Calculated properties

manganochromite (manganese(II) chromite) / DFT-HSE06 / calculated minimum direct band gap: 4.19 eV; vs lab value: band gap 2.5 eV (single crystal, 10 K, optical conductivity onset from reflectivity)
Al11Se16 (space group P-4m2, tetragonal) / DFT-r2SCAN / ρλ product: 60.0 10⁻¹⁶ Ω m² / ρλ along the best axis: 55.8 10⁻¹⁶ Ω m² / ρ0λ along the worst transport axis: 70.7 10⁻¹⁶ Ω m² / current spin polarization P (majority minus minority): 0.00 %
Nb8V (space group I4/mmm), (112) surface / DFT-r2SCAN / surface energy: 2.4 J/m²
Bi2O9Si3 (space group P63/m, hexagonal) / DFT-HSE06 (remark: without LO-TO splitting) / highest optical phonon frequency at Γ: 1083 cm⁻¹
Ca2O3Ra (space group P-3m1, trigonal) / Boltzmann equation in r²SCAN / coherence fraction κC/(κP + κC) at room temperature from r2SCAN BTE calculations: 10.94 % / κL anisotropy (max/min) at room temperature from the r²SCAN phonon BTE: 1.37 / lattice thermal conductivity along the least conductive direction at room temperature (r2SCAN): 2.34 W/m·K / r2SCAN Boltzmann-equation mean phonon linewidth relative to frequency at room temperature: 4.85 % / direction-averaged lattice contribution to the thermal conductivity at room temperature from Boltzmann transport theory at the r2SCAN level: 2.92 W/m·K
Ni3Sb4Zr3 (space group I-43d, cubic) / DFT-PBEsol / total magnetic moment per atom: 0.0 μ_B/atom
TeV3 (space group Pm-3n, cubic) / Meep, on r²SCAN / WGP extinction ratio at 248 nm: 22.1 dB / transmission of the wire grid at 248 nm: 44 %
(211) Hf2Pd surface (space group I4/mcm, tetragonal) / DFT-r2SCAN / work function: 4.1 eV
hexagonal zinc monoselenide, start: r²SCAN / GW (G0W0 from r²SCAN) / calculated Eg: 2.7 eV; vs lab value: band gap 2.83 eV (wurtzite, 300 K)
NTaTi (space group P3m1, trigonal) / Ziman's formula (on r²SCAN's electron-phonon coupling, with PBEsol's spin-orbit correction) / phonon-limited (1/ρ)(dρ/dT) at room temperature: 0.437 % per K
Ca2Se4Si (space group Pnma, orthorhombic) / Boltzmann equation in r²SCAN / coherence fraction κC/(κP + κC) at room temperature from r2SCAN BTE calculations: 8.33 % / κL anisotropy (max/min) at room temperature from the r²SCAN phonon BTE: 1.88 / lattice thermal conductivity along the least conductive direction at room temperature (r2SCAN): 1.65 W/m·K / r2SCAN Boltzmann-equation mean phonon linewidth relative to frequency at room temperature: 1.70 % / direction-averaged lattice contribution to the thermal conductivity at room temperature from Boltzmann transport theory at the r2SCAN level: 2.35 W/m·K
Ba3MoO6 (space group Fm-3m) / MPB, on r²SCAN with the gap of HSE06 / smallest centre-to-centre separation of a waveguide pair at λ = 450 nm: 659 nm
NaCl-type lutetium(III) nitride / DFT-r2SCAN / shear modulus μ: 155 GPa / modulus of elasticity in tension: 364 GPa
Bi2Sr2Te5 (space group P-3m1, trigonal) / r²SCAN+rVV10 / ΔHf: -1.0 eV per atom
P3SSc4 (space group Cmmm, orthorhombic) / r²SCAN+rVV10 / theoretical density: 3.44 g cm⁻³ / decomposition energy ΔEd (compound minus competing phases): 2 meV per atom / atomisation energy per atom: 5.70 eV per atom / N(EF): 0.21 per eV per atom
Al2CaO7Sb2 (space group R-3, rhombohedral), temperature: 300 / derived from AMSET without the carriers' screening of phonons (r²SCAN's bands fitted to HSE06's, with spin-orbit coupling), and from the phonons' Boltzmann equation (r²SCAN) / ZT_max (n-type, T = 900 K, κph scaled from 300 K): 0.1988